First-principles data

DFT (r2SCAN) gives Zr3NiP2 (space group Pnma, #62) a heat of formation of -1.24 eV/atom. DFT (r2SCAN) gives Zr4Cu3(101) surface (space group I4/mmm, #139) a specific surface energy of 1.95 J/m^2. r²SCAN, from the elastic constants predicts that LiYF4 (space group I41/a) has a polycrystalline P-wave velocity VP of 5.75 km/s, a S-wave velocity VS of the polycrystalline aggregate of 2.90 km/s and a θD from the elastic constants Cij of 421 K. DFT (r2SCAN) gives Hf24VGe15 (space group Imm2, #44) a maximum local magnetic moment of 1.41 Bohr magnetons, a magnetisation μ0M of 0.02 T, an unsigned degree of spin polarisation at EF of 0.00 % and a magnetic energy difference ΔE = E_other − EFM (lowest-energy other order) of 5 meV per magnetic atom. r²SCAN+U gives a neutral Mn vacancy in Mn2SiO4 (space group Pnma) a M_tot(with vacancy) − M_tot(pristine) of 7 Bohr magnetons. DFT (r2SCAN) gives Ta5GaB2 (space group I4/mcm, #140) an elongation of the crystal's equilibrium form of 1, an ECS flatness of 1.08, a Wulff area ratio A_{hkl}/A_total for the dominant form of 34 %, a weighted surface energy γ̄ (Wulff shape) of 2.97 J/m^2, a formation energy E_f of 5 nm NPs of -0.246 eV/atom and a sphericity Ψ of the equilibrium particle shape of 0.97. the study of a molecule's splitting in DFT (r²SCAN, on a path from the gas that only a learned potential relaxed) gives Zr4Os2C(211) surface (space group Fd-3m, #227) (remark: on the first side of (211)) a DFT-r2SCAN reaction barrier for H2 dissociation starting from the free molecule and clean surface of 0 eV. r²SCAN+rVV10 predicts that LaSb(101) surface (space group P4/mmm, #123) has a WF of 3.69 eV. DFT (r2SCAN) gives Fe4Ni5Zn (space group Pmmm, #47) a calculated band-gap energy of 0.00 eV. r²SCAN+U gives Fe2O(BO3) (space group P21/c, #14) a maximum local magnetic moment of 3.95 Bohr magnetons, a magnetisation μ0M of 0.00 T and a magnetic energy difference ΔE = E_other − EFM (lowest-energy other order) of -45 meV per magnetic atom. hybrid DFT (HSE06) predicts that Ba7CdTa32O88 (space group P312, #149) has a bandgap calculated with spin–orbit coupling (SOC) of 4.77 eV. DFT (r2SCAN) predicts that TaNbN (space group P4/nmm, #129) has a G-modulus of 127 GPa and a Young's modulus (Y) of 329 GPa. DFT (r2SCAN) predicts that Ba6IrPd2 (space group Pnnm) (remark: the magnetic order is undecided) has a total magnetic moment per atom of 0.05 μB per atom. DFT (r2SCAN) gives SrPt2O4 (space group I41/a, #88) a mass density of 9.62 g/cm3, an E_hull (compound itself excluded from the hull) of 36 meV atom⁻¹, a cohesive energy per atom of 4.91 eV/atom and a DOS at EF of 0.48 per eV per atom. DFT (r2SCAN) predicts that TaPd9Ga2 (space group P4/mmm, #123) has a volume per atom of 14.9 Å³/atom. the study of a defect (r²SCAN, against HSE06's band edges) predicts that an interstitial Zn atom (Zn(i)) in Ba2Bi2O5 (space group P21/c, #14) has a defect formation energy at mid-gap under the most favorable growth conditions of 1.21 eV and an energy to form the interstitial from its elemental reservoir at a mid-gap Fermi level of 0.36 eV. DFT (r2SCAN) gives Zr4PtGa (space group P4/mcc) a volume per atom of 20.4 Å³/atom. DFT (r2SCAN) predicts that β-LiAl (space group Fd-3m) has a G-modulus of 41 GPa and a Young's modulus (Y) of 97 GPa. r²SCAN+U predicts that Mg8V5O16 (space group C2/m, #12) has a volume per atom of 10.2 Å³/atom. DFT (r2SCAN) gives NaBaYF6(20-21) surface (space group P3, #143) a specific surface energy of 0.53 J/m^2. DFT (r2SCAN) gives HfSnO4 (space group Cmmm, #65) a G-modulus of 104 GPa and a Young's modulus (Y) of 268 GPa. r²SCAN+rVV10 predicts that rhombohedral Hg(01-12) surface has a specific surface energy of 0.50 J/m^2. r²SCAN+rVV10 predicts that ZnPbBiSb (space group R3m) has a total magnetic moment per atom of 0.00 μB per atom. DFT (r2SCAN) predicts that AuPb4 (space group Ccce, #68) has a γ (most stable face and termination) of 0.25 J/m^2 and a Φ (lowest-energy face, lowest-energy termination) of 3.67 eV. DFT (r2SCAN) gives rocksaline MgMoN2 a volume per atom of 9.6 Å³/atom. Measurements on it find a volume of 9.68 Å³/atom (298 K, diffraction). DFT (r2SCAN) predicts that BaCa2Al2Si2 (space group Immm, #71) has a mass density of 2.89 g/cm3, an E_hull (compound itself excluded from the hull) of 17 meV atom⁻¹, a cohesive energy per atom of 3.72 eV/atom and a DOS at EF of 0.29 per eV per atom. DFT (PBEsol) predicts that zinc-blende HgTe has a heat of formation of -0.14 eV/atom. In the lab, it shows a formation enthalpy of -33.9 kJ/mol (298 K). an optimally tuned hybrid with spin-orbit coupling gives SrAg2SiSe4 (space group I222) a calculated band-gap energy of 1.53 eV. DFT (r2SCAN) predicts that Mo2P3 (space group C2/m, #12) has a G-modulus of 96 GPa and a Young's modulus (Y) of 228 GPa. hybrid DFT (HSE06) predicts that Na2GeS3 (space group P21/c, #14) has a calculated minimum vertical gap between the valence and conduction bands of 3.68 eV. DFT (r2SCAN) gives Y3GaN (space group Pm-3m, #221) a volume per atom of 21.2 Å³/atom. DFT (r2SCAN) predicts that Mo20B11P (space group P422) (no spin) has a mass density of 9.02 g/cm3, a cohesive energy per atom of 6.14 eV/atom and a DOS at EF of 0.553 per eV per atom.